First-principles data

Formula	Space group	System	Theory	Remark	Result	measured
NbMoAl6	C2/m	(010) surface, 9.7 Å thick layer	PBEsol	-	net magnetic moment 0.00 μB per atom	-
NbW2MoS8	Imm2	Bi incorporated on the W sublattice (BiW), 1/4 substitution	rev-vdW-DF2	doubtful: it includes the strain energy of another functional's geometry	substitution energy 6.29 eV	-
Ti4C2SSe	P-6m2	-	r²SCAN+SOC	-	density of states within about 0.4 eV of the Fermi level 0.312 states/eV per atom	-
Zr2AuAg	P4mm	(110) surface, 4.9 Å film	r2SCAN	-	work function 4.06 eV	-
strontium tellurate	P2/c	-	PET-OMat-S+D3(BJ) (machine-learned potential)	-	volume 14.8 Å³ per atom	SrTeO4 (Pbcn): volume 15.40 Å³/atom (295 K, diffraction)
ScRuNiZn	F-43m	(110) surface, 4.3 Å thick layer	HSE06	-	work function 3.35 eV	-
CaPd2Au4	I4/mmm	-	vdW-DF2	-	density of states within about 0.4 eV of the Fermi level 0.340 states/eV per atom	-
AuAl8	I4/mmm	-	EAM (force field)	-	shear modulus (Hill average) 23.59 GPa; Young's modulus (Hill average) 64.47 GPa; elastic constant C11 114.3 GPa; elastic constant C12 60.78 GPa; elastic constant C13 67.14 GPa; elastic constant C33 106.0 GPa	-
Ti3Ru	Immm	-	SG4	doubtful: it includes the strain energy of another functional's geometry	formation energy -0.39 eV per atom	-
Ba2GaSnAs	P21/m	-	r2SCAN	-	lattice constant a 7.995 Å; lattice constant b 4.636 Å; lattice constant c 10.22 Å; density 4.944 g/cm³; mean distance to the nearest neighbour 2.778 Å; β of the conventional cell 107.5 °	-
ScAgP2Se6	P-31c	-	r²SCAN+D3(BJ)-ATM	-	calculated smallest direct gap 1.836 eV	-
RaPdO2	Cmcm	-	optPBE-vdW	-	calculated widest gap near the Fermi level 0.641 eV; calculated gap between filled and empty levels 0.641 eV	-
uranium trisilicide	Pm-3m	Zr incorporated on the U sublattice (ZrU), 1/8 substitution	HSE06	-	substitution energy 0.61 eV	-
WMo3Se4Te4	Cm	sheet, 2 layers	HSE06+D3	-	cleavage energy 0.41 J/m²	-
4H-zinc sulfide	-	-	PBEsol	-	calculated widest gap near the Fermi level 2.120 eV; calculated gap between filled and empty levels 2.120 eV	band gap 3.85 eV (4H)
Hg6TeSSe4	Cm	-	HSE06	-	energy of mixing from Hg3SSe2 and Hg3TeSe2 in the Cmc21 structure 4.911 meV/atom	-
In2NAs	P1	neutral As interstitial, 24-atom cell	r2SCAN	-	largest shift of a host atom 0.942 Å	-
NiPS	Pca21	-	HSE12s	-	calculated band gap 0.00 eV	-
ZrNb2C2	Immm	-	HSEsol	-	calculated band gap 0.00 eV	-
Hf3ZrBi2As2	P3m1	(11-20) surface, 9.8 Å film	HSE06	-	calculated band gap 0.00 eV	-
Cd3Zn2S2Se3	R3m	(11-20) surface, 4.1 Å thick layer	HSEsol	-	calculated smallest direct gap 3.084 eV	-
WPt3	Pmmn	(100) surface, 9.1 Å thick layer	optB88-vdW	-	density of states within about 0.2 eV of the Fermi level 0.783 states/eV per atom	-
Ti3CrTe8	R-3m	neutral Cr on the Ti site (CrTi), 24-atom host supercell	PBEsol+DMFT	-	largest lasting moment of a d shell in the paramagnet 3.371 μB; largest instantaneous moment of a d shell 3.597 μB	-
NaAlP2Se6	-	neutral vacancy on the Al sublattice (VAl) in a sheet, 40-atom supercell, referenced to the pure elements	TM	doubtful: it includes the strain energy of another functional's geometry	formation energy 5.01 eV	-